CsCl-type RuGa
functional: PBE
average volume per atom: 13.9 Å3/atom
lab value: volume 13.64 Å³/atom (diffraction)

Sc5Al2Sb7 (scandium aluminum antimonide) [C2/m]
functional: PBE
average volume per atom: 25.5 Å3/atom

ZrTiO4 (zirconium titanium oxide) [P2_1/m]
functional: SevenNet-l3i5 (machine-learned potential)
average volume per atom: 11.4 Å3/atom

Sc3In2N5 (scandium indium nitride) [C2/m]
functional: MACE-MPA-0 (machine-learned potential)
average volume per atom: 12.0 Å3/atom

W2TaReS8 (tungsten tantalum rhenium sulfide) [P-6m2], +2% uniaxial strain along [11-20]
functional: r2SCAN+D3(BJ)
average volume per atom: 18.5 Å3/atom

HgZnS2 (mercury zinc sulfide) [R3m], at 4 GPa
functional: Stillinger-Weber (force field)
average volume per atom: 21.4 Å3/atom

NaLiMg2F6 (sodium lithium magnesium fluoride) [Amm2]
functional: PBEsol
average volume per atom: 10.5 Å3/atom

TaSi4C5 [P3m1], +1.5% biaxial strain in the (0001) plane
functional: GFN1-xTB (tight binding)
average volume per atom: 12.1 Å3/atom

spinel CuRh2Se4, at 15 GPa
functional: PBEsol
average volume per atom: 17.1 Å3/atom

Na2Cu4S3 (sodium copper sulfide) [C2/m], -1.2% biaxial strain in the (010) plane
functional: SevenNet-0 (machine-learned potential)
average volume per atom: 16.4 Å3/atom
lab value: unstrained Na2Cu4S3 (C2/m): volume 16.50 Å³/atom (diffraction)

epsilon-Fe2N-type W2C
functional: PBEsol
average volume per atom: 12.3 Å3/atom

Hf5S6Se4 [P3m1], -1% biaxial strain in the (0001) plane
functional: SevenNet-0+D3(BJ) (machine-learned potential)
average volume per atom: 22.0 Å3/atom